First-principles data

Formula; Space group; System; measured; Theory; Remark; Result
V5Cr; Cmmm; -; -; HSEsol; doubtful: it relaxed to a cell whose proportions differ from the given one's by over 8%; calculated band-gap energy 0.00 eV
rhombohedral Cd₂Zn₃S₂Te₃; R3m, No. 160; +1.6% biaxial strain parallel to (0001); -; r2SCAN; -; calculated band-gap energy 0.61 eV
wurtzite BAs; P63mc; at 8 GPa; BAs (zinc blende, F-43m) at ambient pressure: smallest direct gap = 4.12 eV (300 K, spectroscopic ellipsometry); PBEsol; -; calculated min. direct gap 2.392 eV
tetragonal NaLiSe; P4₂/mmc, No. 131; -; -; SCAN+rVV10; -; average electron effective mass 0.28 m_e
trigonal WMoS₃Te; P3m1, No. 156; cell parameters taken from WVS₃Te; -; HSE06+D3(BJ); without LO-TO splitting; maximum zone-center phonon frequency (no LO-TO splitting) 485 cm^-1
2H-WSe₂; P6₃/mmc, No. 194; +6.75% shear deformation between [11̄00] and [112̄0]; unstrained WSe2 (P63/mmc): band gap = 1.2 eV (indirect); DD-RSH-CAM+SOC; -; calculated band-gap energy 1.38 eV
monoclinic W₅Ti₃; Pm, No. 6; -; -; MACE-MPA-0 (machine-learned potential); -; lowest zone-centre optic mode frequency (negative when imaginary) 77.92 cm^-1
monoclinic Cu₂TiS₃; C2/m, No. 12; -; -; PET-OMAD-S (machine-learned potential); -; lowest zone-centre optic mode frequency (negative when imaginary) 51.27 cm^-1
tetragonal Hf₂MnRh; P4/mmm, No. 123; -; -; SevenNet-l3i5 (machine-learned potential); -; formation energy -0.58 eV atom⁻¹
trigonal Co₃Ag₂Cu₃; P3m1, No. 156; -; -; r2SCAN; -; "lattice parameter a 2.620 Å; cell length c 17.29 Å; crystal density 9.426 g/cm³; mean nearest-neighbour distance 2.528 Å"
rhombohedral BaSr₂V₂O₈; R3m, No. 160; -; -; revPBE0; -; calculated band-gap energy 6.23 eV
monoclinic ZrSeS; Cm, No. 8; -; -; LDA; doubtful: it includes the strain energy of another functional's geometry; energy relative to the composition-weighted average of ZrS₂ and ZrSe₂ in their P63mc forms 3.529 meV atom⁻¹
orthorhombic Ti₃N₄; Pnma, No. 62; -; -; PBEsol; doubtful: differences from other cells or methods may come from unequal k-meshes, smearings or other settings; lowest zone-centre optic mode frequency (negative when imaginary) 38.44 cm^-1
β-Sn; -; +3% strain along the [110] axis, no transverse cell relaxation; -; HISS+SOC; -; "density of states within about 0.2 eV of the Fermi energy 0.424 states/eV per atom; Fermi velocity averaged over the Fermi surface 14.08 10⁵ m/s"
orthorhombic RbHS; Cmcm, No. 63; relaxed at 3 GPa from an Ama2 cell; -; r2SCAN; -; "crystal density 3.042 g/cm³; mean nearest-neighbour distance 1.934 Å; minimum pair distance r_min around Rb sites 3.114 Å"
cubic YSeCl; F4̄3m, No. 216; -; -; r2SCAN; -; "lowest photon energy hν with α ≥ 10 μm⁻¹ 3.530 eV; R(589 nm) 18.70 %; real refractive index (589 nm) 2.524; absorption index k at 589 nm 0.000; real refractive index (193 nm) 1.520; absorption index k at 193 nm 1.350"
tetragonal BaMgCu; P4/nmm, No. 129; -; -; HSE06; -; density of states within about 0.4 eV of the Fermi energy 0.655 states/eV per atom
orthorhombic CdZn₂S₃; Imm2, No. 44; -; -; optB86b-vdW; -; volume per atom 21.5 A^3/atom
tetragonal Cs₂NbO₃F; I4mm, No. 107; -; -; r2SCAN; doubtful; average electron effective mass 0.48 m_e
BaSI; Immm; -; -; MVS; doubtful; hole conductivity effective mass (directional harmonic mean) 3.996 m_e
W2Ti2S7Se; P3m1; -; -; r2SCAN; -; density of states within about 0.4 eV of the Fermi energy 0.253 states/eV per atom
Rb2Mg2H4ClF; I4/mmm; -; -; HSE06; -; calculated min. direct gap 3.093 eV
rhombohedral Al4C3; R-3m; -3% biaxial strain in the (10-10) plane; -; PET-MAD-S 1.6 (machine-learned potential); -; "E(ε) − E(0) 22.54 meV atom⁻¹; ⟨σ∥⟩ (tension positive) -10.90 GPa"
tetragonal W₂IrRh; I4/mmm, No. 139; -; -; PBEsol; -; "lowest zone-centre optic mode frequency (negative when imaginary) 131.0 cm^-1; basal-plane resistivity due to electron-phonon scattering at room temperature 7.310 uOhm cm; phonon resistivity ρph parallel to c at room temperature 8.037 uOhm cm; electron-phonon interaction constant lambda 0.353; electronic mean free path ℓ at room temperature 12.42 nm"